CdSe (P3121) by PBEsol (remark: doubtful) → volume 25.0 Å³ per atom [experimental value: CdSe (P63mc): volume 28.05 Å³/atom (diffraction)]
NbPt3S4Se4 (P-6m2) by rev-vdW-DF2 → volume 19.9 Å³ per atom
Cs2TiF2Br4 (C2/m) by PBEsol → volume 31.4 Å³ per atom
TiMoGe4 (F222) by r2SCAN → volume 15.5 Å³ per atom